DFT (PBEsol) gives a (010)-oriented surface of triclinic Nb2Cu3O8 (P-1, triclinic) (9.6 Å thick layer) (remark: not the ground state) a net moment of 0.08 μB/atom.
SCAN+rVV10 predicts that tetragonal Ga2Ti2Y (I4/mmm, tetragonal) has a net moment of 0.44 μB/atom.
HSEsol gives a (100)-oriented surface of tetragonal MnMgP (P4/nmm, tetragonal) (9.3 Å thick layer) a net moment of 1.27 μB/atom.
r2SCAN meta-GGA predicts that a (110)-oriented surface of tetragonal Al2Co3Si (P4/mmm, tetragonal) (3.9 Å thick layer) has a net moment of 0.57 μB/atom.
DFT (PBEsol) predicts that a (001)-oriented surface of orthorhombic Pt6MnMg5 (Immm, orthorhombic) (6.2 Å thick layer) has a net moment of 0.37 μB/atom.
r2SCAN meta-GGA predicts that a (001)-oriented surface of monoclinic Ni8PtCo4 (C2/m, monoclinic) (10.2 Å thick layer) has a net moment of 1.11 μB/atom.
DFT (PBEsol) gives a (100)-oriented surface of tetragonal Ga5Mn2Ti (I4/mmm, tetragonal) (3.8 Å thick layer) a net moment of 0.75 μB/atom.
r2SCAN meta-GGA predicts that tetragonal PtSmSi (I4_1md, tetragonal) has a net moment of 1.85 μB/atom.
DFT-LDA gives a (110)-oriented surface of tetragonal Rh4VMg3 (P4/mmm, tetragonal) (4.3 Å thick layer) a net moment of 0.00 μB/atom.
BEEF-vdW predicts that a film, in (110) orientation, of Co2Ir3W (slab thickness of about 8 Å, indexed in the ordered cell, Co atoms nearest the surface replaced with Ru) has a net moment of 0.25 μB/atom.
AM05 gives tetragonal CuFe2MnTe4 (P-42m, tetragonal) (remark: not the ground state) a net moment of 0.75 μB/atom.
r2SCAN meta-GGA gives a (110)-oriented surface of cubic AlCuNiCo (F-43m, cubic) (6.0 Å thick layer) a net moment of 0.38 μB/atom.
optPBE-vdW predicts that a (001)-oriented surface of orthorhombic FeTlBr3 (Pnma, orthorhombic) (22.6 Å thick layer) has a net moment of 0.80 μB/atom.
BEEF-vdW predicts that orthorhombic Ni3CoFe (Cmcm, orthorhombic) has a net moment of 1.23 μB/atom.
r2SCAN meta-GGA predicts that the (001) surface of Tl2RuCl2Br4 (C2/m) (11.7 Å film) has a net moment of 0.22 μB/atom.
DFT-LDA gives L21 Co2TiSi a net moment of 0.38 μB/atom. Experimentally, it has a saturation moment per atom of 0.49 μB (L2_1 Heusler, 5 K, SQUID magnetometry).
HSE06 hybrid DFT gives monoclinic Sb2CrS6 (C2/m, monoclinic) a net moment of 0.28 μB/atom.
DFT-LDA gives a (111)-oriented surface of cubic ReRb2I6 (Fm-3m, cubic) (6.5 Å thick layer) (remark: not the ground state) a net moment of 0.33 μB/atom.
r2SCAN meta-GGA gives the (100) surface of GdOs2Si2 (I4/mmm) (8.3 Å film) a net moment of 1.44 μB/atom.
BEEF-vdW gives a (100)-oriented surface of orthorhombic VCdO3 (Pnma, orthorhombic) (14.3 Å thick layer) a net moment of 0.20 μB/atom.
r2SCAN meta-GGA gives rhombohedral Cu3ZnMnZr (R3m, rhombohedral) a net moment of 0.64 μB/atom.
DFT (PBEsol) predicts that orthorhombic Ir2TbB2 (Fddd, orthorhombic) has a net moment of 1.16 μB/atom.
HSEsol gives monoclinic ReTl2Br6 (C2/m, monoclinic) (remark: not the ground state) a net moment of 0.33 μB/atom.
r2SCAN meta-GGA gives monoclinic Fe4Ta4Ti7Hf (C2/m, monoclinic) a net moment of 0.13 μB/atom.